{"formula": "Pb2ZnO2BrCl", "sg": "#8", "xc": "HSE", "calculated band gap [eV]": 3.32}
{"formula": "ordered Cd0.2Zn0.8Se0.4Te0.6", "sg": "#160", "case": "under uniaxial strain of +2% in the [1-100] direction, other dimensions fixed", "xc": "HSE", "calculated smallest direct gap [eV]": 1.061, "energy relative to the unstrained cell [meV/atom]": 2.771, "uniaxial stress, positive in tension [GPa]": 1.569}
{"formula": "CrSn2", "sg": "I4/mmm", "xc": "optB88-vdW", "volume [Å³ per atom]": 19.2, "measured": "CrSn2 (Fddd): volume = 19.68 Å³/atom (diffraction)"}
{"formula": "Mg6S2Te3Se", "sg": "Cm", "xc": "LDA", "electron effective mass [electron masses]": 0.19}